DFT results

Task: estimate the rVV10 result for ThOS (P4/nmm).
Answer: E_f -3.22 eV per atom

In experiments on VOCl (Pmmn), the ordered moment is 1.48 μB (orthorhombic, for V, 4 K).
Q: What does revTPSS give for VOCl (Pmmn) (remark: it relaxed far from the starting structure)?
A: The spin moment at the V site is 1.43 μB.

Task: estimate the rVV10 result for Ba₂GaSe₄ (P2₁/c).
Answer: average volume per atom 31.4 A^3/atom

Experiment gives Cu3N (Pm-3m) a = 3.814 Å (ReO3 type).
Task: estimate the rev-vdW-DF2 result for Cu3N (Pm-3m).
Answer: unit cell dimension a 3.809 Å

Task: estimate the HSE06+D3 result for scheelite-type BaMoO₄ (I4₁/a).
Answer: high-frequency dielectric constant 3.28

Measurements on NaAsSe2 (Pc) find an optical gap of 1.87 eV (roughly, from a Tauc plot that assumes a direct gap, at room temperature, by diffuse reflectance, on a powder).
Task: estimate the B3LYP result for delta-NaAsSe₂.
Answer: calculated E_g^dir 2.26 eV

Task: estimate the HSE06 hybrid DFT result for antifluorite Rb2S (Fm-3m).
Answer: calculated band gap 2.89 eV

Experimentally, MoI2 (Cmce) has a volume of 34.64 Å³/atom (diffraction).
Q: What does r2SCAN meta-GGA give for MoI2 (Cmce)?
A: The average volume per atom is 37.9 A^3/atom.

As measured, Gd2O3 (Ia-3) has a = 10.812 Å (C-rare earth (bixbyite), not the stable form).
Q: What does vdW-DF2 give for cubic Gd₂O₃?
A: The unit cell dimension a is 11.043 Å.

Q: What does vdW-DF3-opt2 give for infinite-layer LaNiO₂?
A: The bulk modulus B_0 is 158 GPa.

Q: What does r2SCAN meta-GGA give for sulvanite Cu3NbS4 (P-43m)?
A: The cohesive energy E_coh is 4.45 eV per atom.

Measurements on SnO2 (P42/mnm) find a band gap of 3.6 eV (rutile, single crystal).
Q: What does HSE06 with spin-orbit coupling give for rutile SnO₂ (on the r2SCAN structure)?
A: The calculated E_g^dir is 2.85 eV.

Q: What does PBE0 give for pyrophanite (MnTiO₃)?
A: The calculated E_g^dir is 4.54 eV.

Experimentally, Cu6Sn5 (C2/c) has a volume of 17.78 Å³/atom (diffraction).
Q: What does HSEsol give for η′-Cu₆Sn₅?
A: The average volume per atom is 17.3 A^3/atom.

Task: estimate the revTPSS result for Bi4Si3O12 (I-43d).
Answer: E_f -2.05 eV per atom

In the lab, TmPO4 (I41/amd) shows a highest zone-centre phonon of 1065 cm⁻¹ (single crystal, 295 K, polarised Raman scattering).
Q: What does HSEsol give for TmPO4 (I41/amd) (remark: without LO-TO splitting)?
A: The highest-frequency Γ mode without LO–TO splitting is 1101 1/cm.

In experiments on CsB3O5 (P212121), the volume is 13.35 Å³/atom (diffraction).
Q: What does HSE06+D3 give for CsB₃O₅ (P2₁2₁2₁)?
A: The average volume per atom is 13.3 A^3/atom.

Task: estimate the r2SCAN+D3 result for Fe2GeO4 (Fd-3m) (remark: D3 may have made this false).
Answer: E_f -1.57 eV per atom

Q: What does rev-vdW-DF2 give for cubic Na₂WO₄?
A: The calculated band gap is 5.02 eV.

Task: estimate the revPBE+D3 result for BaMnO3 (P63mc).
Answer: highest vibrational frequency at Γ including longitudinal-transverse optical splitting 658 1/cm

Task: estimate the HSE06 with spin-orbit coupling result for Na2Zn3(SeO3)4 (C2/c) (on the r2SCAN structure).
Answer: calculated band gap 5.11 eV

Task: estimate the r2SCANh result for ZnCr2O4 (Fd-3m) (on the r2SCAN+U structure).
Answer: calculated E_g^dir 4.02 eV

In experiments on CuV2S4 (Fd-3m), a = 9.808 Å (295 K, powder X-ray diffraction).
Task: estimate the revTPSS result for thiospinel CuV₂S₄.
Answer: unit cell dimension a 9.796 Å

When EuF3 (Pnma) is measured, the volume is 12.74 Å³/atom (diffraction).
Task: estimate the r2SCAN meta-GGA result for EuF₃ (Pnma).
Answer: average volume per atom 13.0 A^3/atom

When Cs2HgSe2 (Pbam) is measured, the volume is 39.83 Å³/atom (100 K, diffraction).
Task: estimate the BEEF-vdW result for Cs₂HgSe₂ (Pbam).
Answer: average volume per atom 45.1 A^3/atom

Experiment gives ZnSc2S4 (Fd-3m) a = 10.483 Å (spinel).
Task: estimate the DFT (PBE) result for ZnSc₂S₄ thiospinel.
Answer: unit cell dimension a 10.543 Å

When Hf3Ge2 (P4/mbm) is measured, a = 7.06, c = 3.72 Å (U3Si2 type).
Q: What does HSE06 hybrid DFT give for Hf3Ge2 (P4/mbm)?
A: The unit cell dimension a is 7.086 Å and the c lattice constant is 3.715 Å.

As measured, WC (P-6m2) has a formation enthalpy of -9.67 kcal/mol (α, 298.15 K).
Task: estimate the r2SCAN0 result for hexagonal WC (P-6m2).
Answer: E_f -0.18 eV per atom

Experiment gives Na7Co2O6 (C2/c) a volume of 14.47 Å³/atom (diffraction).
Q: What does HSEsol give for Na₇Co₂O₆ (C2/c)?
A: The average volume per atom is 13.9 A^3/atom.

Q: What does optB88-vdW give for rock salt LaS (Fm-3m) (remark: the same as its TO mode, since it is a metal in this method)?
A: The long-wavelength LO phonon frequency ω_LO is 259 1/cm.

In the lab, Ti2GaN (P63/mmc) shows a bulk modulus of 189 GPa (hexagonal, fit to compression data up to about 50 GPa).
Task: estimate the rev-vdW-DF2 result for Ti₂GaN MAX phase.
Answer: bulk modulus B_0 164 GPa

In experiments on ZrO2 (Fm-3m), the zone-centre LO phonon is 680 cm⁻¹ (fluorite).
Task: estimate the HSEsol result for cubic ZrO2 (Fm-3m).
Answer: highest vibrational frequency at Γ including longitudinal-transverse optical splitting 693 1/cm and long-wavelength LO phonon frequency ω_LO 693 1/cm